Calculated properties

Compound & Space group & System & Theory & Remark & Result & lab value \\
\hline
alpha-CaF$_{2}$ & - & +1.5% uniaxial strain along [110] & HSE06 & - & calculated band gap 9.38 eV & unstrained CaF2 (Fm-3m): band gap 11.8 eV \\
orthorhombic CdZn$_{3}$Cu$_{2}$Ru$_{2}$ & No. 69 & +2% biaxial strain in the (001) plane & r²SCAN & - & density of states within about 0.2 eV of the Fermi level 0.409 states/eV per atom; energy relative to the unstrained cell 8.631 meV/atom; mean in-plane stress, positive in tension 4.694 GPa & - \\
rhombohedral GeBi$_{2}$SeTe$_{3}$ & No. 160 & +2.4% biaxial strain in the (11-20) plane & LDA & - & volume 30.3 Å³/atom & - \\
LaAgZnIn & F-43m & - & LDA & - & density of states within about 0.2 eV of the Fermi level 0.420 states/eV per atom; mean Fermi velocity 7.707 10⁵ m/s & - \\
orthorhombic MgAgLa$_{2}$ & No. 38 & - & LDA+U & - & mean Fermi velocity 3.345 10⁵ m/s & - \\
MgHgSn2P4 & I-4 & +1.6% uniaxial strain along [001] & PBEsol & - & calculated smallest direct gap 0.492 eV & - \\
tetragonal Mg$_{2}$SeS & No. 115 & 4 + 4 superlattice & r²SCAN & - & volume 24.3 Å³/atom & - \\
orthorhombic InScN$_{2}$ & No. 59 & - & PBEsol & - & electron effective mass 0.82 m_e & - \\
Au2HgSiS2Se2 & C2 & - & vdW-DF2 & without LO-TO splitting & highest zone-center phonon 426 cm-1 & - \\
ZrTi3Ag4In4 & P-43m & - & PBEsol & - & volume 20.8 Å³/atom & - \\
Pb4SnS4Se & R-3m & +1% biaxial strain in the (0001) plane & HSE06 & - & calculated smallest direct gap 0.615 eV; energy relative to the unstrained cell 1.387 meV/atom; mean in-plane stress, positive in tension 0.827 GPa & - \\
inverse perovskite SnSr$_{3}$O & - & - & MACE-MPA-0 (machine-learned potential) & - & highest zone-centre vibration of the computed cell 287.3 cm⁻¹ & - \\
orthorhombic PdRb$_{2}$F$_{3}$Cl & No. 38 & - & HSE06 & - & calculated band gap 3.62 eV & - \\
tetragonal NiPtAgW & No. 119 & - & HSE06 & - & density of states within about 0.2 eV of the Fermi level 0.562 states/eV per atom; mean Fermi velocity 3.823 10⁵ m/s & - \\
tetragonal Cd$_{2}$K$_{3}$Cl$_{7}$ & No. 139 & - & r²SCAN & - & formation energy -1.80 eV/atom & - \\
cubic Ni$_{4}$CdSc & No. 216 & +1% uniaxial strain along [001] & MACE-MPA-0 (machine-learned potential) & without LO-TO splitting & highest zone-center phonon 276 cm-1 & - \\
rhombohedral PtFe$_{2}$Mn & No. 166 & on the lattice of MnFe2Ni & PBEsol & - & density of states within about 0.2 eV of the Fermi level 1.273 states/eV per atom; mean Fermi velocity 3.397 10⁵ m/s; spin polarisation near the Fermi level -2.04 %; largest spin moment on one atom 0.329 μB & - \\
Cu3AsSe3S & R3m & at 4 GPa & PBEsol & - & volume 19.2 Å³/atom & - \\
monoclinic Li$_{3}$NaCs$_{2}$F$_{6}$ & No. 5 & - & r²SCAN & - & highest zone-centre vibration of the computed cell 531.8 cm⁻¹ & - \\
hexagonal Sc$_{2}$CsRbS$_{4}$ & No. 187 & - & PET-OMAD-S (machine-learned potential) & - & bulk modulus 51 GPa & - \\
tetragonal InAlLa$_{2}$Sr$_{4}$O$_{2}$ & No. 139 & - & r²SCAN & - & lowest optical phonon at the zone centre (negative if imaginary) -32.82 cm⁻¹ & - \\
Cs2HgClBr3 & Immm & -0.5% biaxial strain in the (100) plane & r²SCAN & - & energy relative to the unstrained cell 0.198 meV/atom; mean in-plane stress, positive in tension -0.166 GPa & - \\
cubic IrScLiAs & No. 216 & - & MS2 & - & density of states within about 0.2 eV of the Fermi level 0.079 states/eV per atom & - \\
orthorhombic HfLaNO$_{2}$ & No. 24 & - & PBEsol & - & mean electronic relative permittivity 6.436; long-wavelength refractive index (mean over directions) 2.537 & - \\
monoclinic PbSn$_{2}$Ca$_{3}$Te$_{6}$ & No. 12 & -0.5% biaxial strain in the (001) plane & PET-OMAD-S (machine-learned potential) & - & volume 31.5 Å³/atom & - \\
InSn3C3N & Pm & - & HSE06 & - & density 6.859 g/cm³; mean distance to the nearest neighbour 2.153 Å; lattice constant a 5.783 Å; lattice constant b 3.551 Å; lattice constant c 6.143 Å; β of the conventional cell 90.10 ° & - \\
cubic In$_{2}$Ni & No. 225 & - & rSCAN & - & calculated band gap 0.00 eV & - \\
tetragonal Pb$_{4}$F$_{4}$I$_{3}$Br & No. 107 & - & vdW-DF3-opt1 & - & electron effective mass 0.39 m_e & - \\
orthorhombic Pt$_{3}$PdS$_{4}$ & No. 69 & - & PBEsol & - & formation energy -0.44 eV/atom & - \\
ScHfB4 & Immm & - & LDA & - & density of states within about 0.2 eV of the Fermi level 0.203 states/eV per atom & - \\
orthorhombic H$_{2}$I$_{3}$ & No. 43 & - & rVV10 & - & calculated band gap 0.00 eV & - \\
tetragonal Sn$_{8}$Co$_{3}$Fe & No. 89 & - & BLYP & - & density of states within about 0.4 eV of the Fermi level 0.700 states/eV per atom & - \\